{"formula": "TiO2", "sg": "P42/nmc", "xc": "PET-OMAD-S (machine-learned potential)", "average volume per atom [A^3/atom]": 10, "experimental value": "TiO2 (P42/mnm): volume 10.39 Å³/atom (diffraction)"}
{"formula": "ordered Mg0.25Zn0.75Se", "sg": "No. 156", "case": "biaxially strained by +3% in the (0001) plane", "xc": "DFT (LDA)", "average volume per atom [A^3/atom]": 23}